First-principles data

Task: estimate the HSE06 result for a (101̄0)-oriented surface of cadmoselite (cadmium selenide) (14.9 Å slab).
Answer: ionization potential 6.2 eV
In the lab, CdSe (P63mc) shows an ionisation energy of 6.6 eV (photoemission threshold).

Q: What does GGA-PBE give for the Br_{S} defect (site 4 of 5) in a sheet of W₂MoS₅Se (substituted fraction x = 1/15) (remark: doubtful)?
A: The ionization potential is 4.5 eV.

Q: What does HSE06@PBE give for a (101̄0)-oriented surface of wurtzite magnesium telluride (12.0 Å slab)?
A: The ionization potential is 6.3 eV.

Q: What does r²SCAN give for a (0001)-oriented surface of beta-silicon nitride [P6₃/m, hexagonal] (4.4 Å slab)?
A: The ionization potential is 6.0 eV.

Q: What does LDA give for a sheet of PtPBr [P3m1, trigonal] (2L) (remark: doubtful)?
A: The ionization potential is 5.5 eV.

Q: What does GGA-PBEsol give for the (11-20) surface of Ga3AlSb4 [P3m1] (4.3 Å film)?
A: The ionization potential is 5.2 eV.

Task: estimate the WC result for a (112̄0)-oriented surface of Ca₂F₃Cl [R3m, rhombohedral] (5.9 Å slab).
Answer: ionization potential 6.2 eV

Q: What does HSE06@PBE give for a (001)-oriented surface of Na₄ZnCdS₄ [I222, orthorhombic] (21.8 Å slab)?
A: The ionization potential is 5.5 eV.

Q: What does HSE06@PBE give for a (101̄0)-oriented surface of wurtzite zinc sulphide [P6₃mc, hexagonal] (13.1 Å slab)?
A: The ionization potential is 6.8 eV.
Experiment gives ZnS (phase not stated) an ionisation energy of 7.5 eV (photothreshold).

Task: estimate the LDA result for a (112̄0)-oriented surface of InGaMgO₄ [R3m, rhombohedral] (8.4 Å slab).
Answer: ionization potential 6.2 eV

Task: estimate the PBEsol+D3(BJ) result for the (11-20) surface of BeCdZnSe3 [P3m1] (7.9 Å film).
Answer: ionization potential 5.8 eV

Q: What does r²SCAN give for the (11-20) surface of GaAlN2 [P3m1] (9.5 Å film)?
A: The ionization potential is 6.1 eV.

Task: estimate the PBE+D3 result for a sheet of InGaSe₂ [Cm, monoclinic] (1 ML) (remark: doubtful).
Answer: ionization potential 6.0 eV

Q: What does r²SCAN+D3(BJ) give for a (010)-oriented surface of GaAl₂P₂As [Imm2, orthorhombic] (5.9 Å slab)?
A: The ionization potential is 5.7 eV.

Q: What does WC give for a sheet of TiZrSnS₆?
A: The ionization potential is 6.3 eV.

Task: estimate the GGA-PBEsol result for a (100)-oriented surface of YSc₂InN₄ [I4̄m2, tetragonal] (9.3 Å slab).
Answer: ionization potential 3.8 eV